Computed values

Boltzmann equation in r²SCAN+U gives triclinic CuHgMn₂O₆ in P1 (temperature: 300) a r2SCAN+U BTE mode-averaged phonon linewidth normalized by frequency at 300 K of 2.50 % and a wave-like tunneling fraction of the lattice thermal conductivity at 300 K from the Boltzmann transport equation with r2SCAN+U of 9.79 %.
r²SCAN+rVV10 gives hexagonal AcN in P6₃mc a modulus of rigidity (G) of 17 GPa and an elastic modulus of 47 GPa.
r2SCAN predicts that the (10-11) surface of ZrFe3 in P63/mmc has a surface energy of 2.38 J/m^2.
Meep, on r²SCAN predicts that orthorhombic Dy₅Sb₂ in Cmcm has a polarization extinction ratio (PER) of the wire grid at 365 nm of 24.9 dB and a 365 nm transmittance as a wire-grid polarizer of 66 %.
phonons at Γ and the response to a field (r²SCAN) predicts that tetragonal Cu₂BeGeSe₄ in I4̄ (temperature: 600, bands: hse06, carriers: electrons, doping: 19) has a static dielectric constant used in AMSET of 12.3 and an effective polar phonon energy of 34 meV.
PBE0 predicts that hexagonal K₃ScSi₂O₇ in P6₃/mmc has a net spin moment of 0.00 μ_B/atom.
AMSET without the carriers' screening of phonons (r²SCAN's bands fitted to HSE06's, with spin-orbit coupling) gives chalcopyrite BeSiAs₂ a μ_e (AMSET, 900 K) of 141 cm²/Vs, an n-type PF_max at 900 K calculated with AMSET of 84.3 μW/(cm K²), an AMSET thermopower at n = 10¹⁹ cm⁻³ and T = 900 K of -450 uV/K, a zT_max (n-type, 900 K, assumed κ_lat) of 2.59, an AMSET electron mobility along the second-best axis at 900 K of 134 cm²/Vs and a polar optical phonon scattering rate of electrons in the pure crystal at 900 K of 25.8 per ps.
r2SCAN gives the (211) facet of tetragonal Ta₃Be₂ in P4/mbm a surface energy of 3.03 J/m^2.
HSE06 predicts that monoclinic Zn₃TeS₂ in Cc has an average volume per atom of 22.7 Å^3/atom.
r2SCAN gives rhombohedral La₂Al₁₇ in R3̄m a r2SCAN resistivity of a square wire of width 8 nm at 300 K, including any spin-orbit correction of 37.9 uOhm cm, a τ_Drude (300 K, r2SCAN, SOC-corrected where applicable) of 6.9 fs, a phonon-limited resistivity at 77 K from the Ziman formula (r2SCAN, including any spin-orbit correction) of 3.75 uOhm cm, a r2SCAN plasma energy including any spin-orbit correction of 5.24 eV, a r2SCAN phonon-limited temperature coefficient of resistivity α at 300 K with any correction for spin-orbit coupling of 0.374 % per K and an electrical resistivity anisotropy ratio (max/min) of 1.09.
HSE06 predicts that Bi3SbS6 in P21/m has a computed smallest direct band-gap energy E_g,dir of 1.89 eV.
r²SCAN, with independent particles predicts that tetragonal YCu₄Si₂ in P4₂/mnm has an optical constant k of the film at 365 nm of 2.29 and a refractive index n of the film at 365 nm of 2.30.
r2SCAN predicts that the (210) facet of B2 RuGa has a surface energy of 2.19 J/m^2.
r2SCAN gives hexagonal Nb₄GaGeC₂ in P6̄m2 a K_0 of 195 GPa.
r²SCAN+rVV10, from the optical spectrum gives hexagonal AgZn₅ in P6̄2m a Drude plasma energy ħω_p of 6.84 eV.
r2SCAN predicts that the (310) facet of cubic ordered ScIn₀.₅Al₀.₅ in Fm3̄m has an electron work function of 3.64 eV.
r2SCAN gives tetragonal CuIn₃Sb₂Se₂ in P4̄m2 a ΔH_f of -0.35 eV/atom.
r2SCAN predicts that orthorhombic MoNiB₂ in Pnma has an energy width of the hyperbolic regime of 0.00 eV, a C* of 5, a CIELAB L* of 77.5, a redness (a*) of 5, a colour coordinate b* of 1 and a smallest eigenvalue of the plasma frequency tensor of 2.28 eV.
r²SCAN+rVV10 gives InSbSe in C2/m an average volume per atom of 30.4 Å^3/atom.
r2SCAN predicts that Nb5Ga3 in I4/mcm has a signed spin polarisation of the current (majority +, minority −) of 0.00 %, a minimum plasma frequency over all directions of 2.00 eV, a largest principal plasma frequency of 3.75 eV, a product of bulk resistivity and electron mean free path of 22.7 10⁻¹⁶ Ω m², a ρλ along the best axis of 13.8 10⁻¹⁶ Ω m² and a ρλ along the worst axis of 33.3 10⁻¹⁶ Ω m².
r2SCAN gives μ-Nb6Fe7 in R-3m a modulus of rigidity (G) of 91 GPa and an elastic modulus of 232 GPa.
r²SCANh predicts that trigonal Th₂N₂S in P3̄m1 has a ΔH_f of -2.32 eV/atom.
r2SCAN gives monoclinic Cu₂CdSiTe₂S₂ in C2 a c-axis κ_lat at 300 K from first-principles Boltzmann transport (r²SCAN) of 3.87 W m⁻¹ K⁻¹.
In the lab, InGeTe3 (R-3) shows a thermal conductivity of 1.083 W/(m K) (polycrystal, 300 K, less the electrons' part, total conductivity less the Wiedemann-Franz electronic part). HSE06+D3 gives InGeTe3 in P-31m an a-axis lattice thermal conductivity at 300 K (BTE, HSE06) of 2.00 W m⁻¹ K⁻¹, a BTE-calculated LTC along the b axis at 300 K using HSE06 of 2.00 W m⁻¹ K⁻¹, a HSE06 lattice thermal conductivity κ_lat in the c direction at 300 K from the phonon Boltzmann equation of 0.92 W m⁻¹ K⁻¹, a 4-phonon scattering normalised by total scattering for heat-transporting modes at 300 K (phonon Boltzmann equation, HSE06 hybrid DFT) of 7.3 %, a lattice thermal conductivity along the most conductive direction at 300 K from the Boltzmann transport equation with HSE06 of 2.00 W m⁻¹ K⁻¹ and a Λ_50 at 300 K (phonon BTE, HSE06) of 32.5 nm.
r2SCAN gives rhombohedral La₂PSe in R3̄m a minimum over directions of the phonon-limited resistivity ρ at 300 K (r2SCAN, with SOC correction if any) of 20.04 uOhm cm.
HSE06 gives rhombohedral Gd₃ScO₆ in R3̄ (temperature: 300) (remark: without scattering by spins) a lattice thermal conductivity along the most conductive direction at 300 K from the Boltzmann transport equation with HSE06 of 10.00 W m⁻¹ K⁻¹, an isotopically pure mean κ_L at 300 K (HSE06, BTE) of 9.67 W m⁻¹ K⁻¹, an a-axis lattice thermal conductivity at 300 K (BTE, HSE06) of 10.00 W m⁻¹ K⁻¹, a BTE-calculated LTC along the b axis at 300 K using HSE06 of 10.00 W m⁻¹ K⁻¹ and a HSE06 lattice thermal conductivity κ_lat in the c direction at 300 K from the phonon Boltzmann equation of 8.81 W m⁻¹ K⁻¹.
AMSET without the carriers' screening of phonons (r²SCAN's bands fitted to HSE06's, with spin-orbit coupling) predicts that tetragonal Cd₂SiS₄ in I4̄ (temperature: 600, bands: hse06, carriers: holes, doping: 19) has a p-type Seebeck coefficient S (10¹⁹ cm⁻³, 600 K, AMSET) of 460 uV/K, an AMSET power factor S²σ at optimal hole doping at 600 K of 4.3 μW/(cm K²), a maximum p-type power factor along the best axis at 600 K from AMSET of 6.1 μW/(cm K²), a ratio of the maximum p-type power factor along the best axis to the worst-axis power factor at the same carrier concentration (AMSET, 600 K) of 7.2 and a dimensionless figure of merit at 600 K, optimized over hole concentration, for an assumed phonon thermal conductivity of 0.23.
r²SCAN+D4 gives the (011̄2) facet of trigonal CdAs₂ in P3̄m1 a surface energy of 0.46 J/m^2.
r2SCAN gives cubic HfNi₁₂Zn₃ in Im3̄m a K_0 of 193 GPa.
r²SCAN+rVV10 predicts that rhombohedral Bi₂Se₃ has a net spin moment of 0.00 μ_B/atom.
r2SCAN predicts that cubic Ag₃Sn₂Si₃P₆ in I4̄3m has a modulus of rigidity (G) of 39 GPa and an elastic modulus of 100 GPa.
r2SCAN gives the (001) facet of triclinic Bi₆FeNb₃O₁₈ in P1 (remark: may be polar) a surface energy of 0.71 J/m^2.